Computed values

1. 4H-silicon carbide, under uniaxial strain of -3% in the [0001] direction: PBEsol static dielectric constant 10; vs observed: unstrained SiC (4H, P63mc): static permittivity = 9.7 (300 K)
2. cubic cerium hexaboride (Pm-3m): SevenNet-l3i5 (machine-learned potential) (remark: without LO-TO splitting) highest zone-center phonon frequency 1365 cm-1; vs observed: highest zone-centre phonon = 1271 cm⁻¹ (single crystal, 300 K, Raman scattering)
3. m-hafnium dioxide: optB88-vdW (remark: doubtful) hole mass (harmonic mean over directions) 2.385 m_e
4. trigonal ReV2NbS8 (P3m1): PBE+D3(BJ) density of states within about 0.4 eV of the Fermi level 0.581 states/eV per atom, spin polarisation near the Fermi level -6.38 %
5. tetragonal Si2CGe (I-42d), -1% (001) biaxial strain: r2SCAN mean electron effective mass 0.24 m_e
6. hexagonal AlB3As4 (P-6m2): LDA mean electron effective mass 0.31 m_e
7. cubic SnAu3 (Pm-3m): r2SCAN formation energy 0.0 eV/atom
8. hexagonal ordered MnS0.5Se0.5 (P-6m2), under uniaxial strain of +1% in the [1-100] direction: PBEsol (remark: doubtful) density of states within about 0.2 eV of the Fermi level 0.198 states/eV per atom
9. monoclinic TaAlSe4 (P2/m): PBE+D3(BJ) volume 22 Å³/atom
10. orthorhombic GaTh (Cmcm), lattice fixed to that of ThAl: r2SCAN transverse speed of sound in a polycrystal 2.159 km/s, elastic Debye temperature 237.8 K
11. Ni3Pb2S2 (R-3m), -1.5% biaxial strain in the (0001) plane: SevenNet-l3i5 (machine-learned potential) energy relative to the unstrained cell 1.969 meV/atom, mean in-plane stress, positive in tension -1.151 GPa
12. tetragonal AgTe2Se (I4/mmm), under uniaxial strain of -1.5% in the [001] direction: SevenNet-l3i5 (machine-learned potential) volume 26 Å³/atom